Simulation summary

crystal; space group; system; method; volume per atom [Å³/atom]; measured
Pd2B (palladium boride); #140; -; PET-OMat-S (machine-learned potential); 12.0; Pd2B (Pnnm): volume = 12.47 Å³/atom (diffraction)
VSc2S4Cl2; #139; -; GGA-PBE; 28.6; -
Ba3Si6N2O12; P-3; -; r²SCAN; 13.8; -
MgCu3Ni4O8; R-3m; -; PBE+U; 9.5; -
HfMoN2 (hafnium molybdenum nitride); #187; -; PET-OMat-S (machine-learned potential); 12.6; -
TaVSe5; Cmcm; at 6 GPa; r²SCAN; 26.7; -
CaZn9Co2 intermetallic; #191; -; GGA-PBE; 14.6; -
MgZn3O4 (magnesium zinc oxide); #121; -1.5% isotropic strain within the (001) plane; rigid-ion Morse (force field); 11.7; -